Within PBEsol, YIr2Si2 in P4/nmm is found to have a density of states within about 0.4 eV of the Fermi level of 0.475 states/eV per atom.
Within r²SCAN, Ta3Au in P4/mmm is found to have a volume of 17.8 Å³ per atom. In experiments on Ta3Au (Pm-3n), the volume is 17.78 Å³/atom (diffraction).
reidite (ZrSiO4) was studied in MACE-MPA-0 (machine-learned potential), where its volume equals 10.3 Å³ per atom. In the lab, ZrSiO4 (I41/a) shows a volume of 10.09 Å³/atom (diffraction).
a Li2TiN2(11-20) slab in P-3m1 (d_slab = 7.6 Å) was studied in rev-vdW-DF2, where its computed band gap equals 0.90 eV.
The Mo_Cr defect in VCr2Mn3 in P4/mmm (1/8 substitution) was studied in MACE-MPA-0 (machine-learned potential), where its substitution energy equals 0.30 eV.
The Mo_Ag defect in AgBC4N4 in P-43m (1/4 substitution) was studied in r2SCAN+rVV10, where its net spin moment of the cell equals 1 μB and its largest spin moment on one atom equals 0.236 μB.
Within MS-PBEl, RuCo2Ni3Al6 in P2/m is found to have a density of states within about 0.4 eV of the Fermi level of 0.346 states/eV per atom, a spin polarisation near the Fermi level of 20.07 % and a largest spin moment on one atom of 0.500 μB.
Within TM, La4Br5Cl in C2/m is found to have a density of states within about 0.2 eV of the Fermi level of 0.449 states/eV per atom.
The Se_O defect in kusachiite (Bi2CuO4) (1/16 substitution) was studied in N12 (remark: not the ground state; doubtful: the moment doesn't fit the electron count, so bands are partly filled on this k-mesh), where its net spin moment of the cell equals 3.885 μB and its largest spin moment on one atom equals 0.491 μB.
RbInTe in P21/m was studied in r²SCAN, where its lattice constant a equals 4.494 Å, its lattice constant b equals 5.509 Å, its lattice constant c equals 9.893 Å, its density equals 4.567 g/cm³, its mean distance to the nearest neighbour equals 3.198 Å and its mean distance from Te to its 2 nearest neighbours equals 2.980 Å.
a Ca3Ir2B(100) slab in C2/c (d_slab = 9.0 Å) was studied in MVS, where its work function equals 3.05 eV.
A film, in (001) orientation, of Y5InTe4 (~9 Å thick, indexed on the ordered crystal's axes, outermost In replaced by Al) was studied in PBEsol, where its work function equals 3.27 eV.
Within r²SCAN, the Au_Ni defect in FeNiAl2 in P4/mmm (1/8 substitution) is found to have a substitution energy of 0.80 eV.
Within HISS, a Mg3ZnO4(100) slab in P4/nmm (d_slab = 6.0 Å) is found to have a computed smallest direct gap of 3.531 eV.
Cd2HgS2Se in Imm2 was studied in HSE06, where its volume equals 26.8 Å³ per atom.
a Pb5SSe3Te(100) slab in I4mm (d_slab = 8.7 Å) was studied in BLYP, where its electron affinity equals 3.38 eV.